First-principles data

formula	symmetry	case	method	remark	calculated VBM–CBM gap [eV]	measured
barium zirconate	P6₃/mmc, no. 194	-	HSE06	-	4.69	BaZrO3 (cubic perovskite, Pm-3m): band gap = 4.74 eV (UV-visible transmittance)
SrCu2F6	P-31m	-	LDA	-	0.00	-
In₂Te	Cmcm, no. 63	-1% biaxial strain parallel to (100)	HISS+SOC	-	0.00	-
Au₂HPS₄	P1, no. 1	-	HSE06	-	2.69	-
AgHSe	Aem2	+3% biaxial strain in the (100) plane, other dimensions held	rVV10	-	1.19	-
LaRu₂Si₂N	I4/mmm, no. 139	-	vdW-DF3-opt1	-	0.00	-
TiVNb₂O₈	Immm, no. 71	-	HSE06	doubtful	0.59	-
Ru₅Ga	Cmmm, no. 65	keeping the Fe₅Ga lattice	PBEsol	-	0.00	-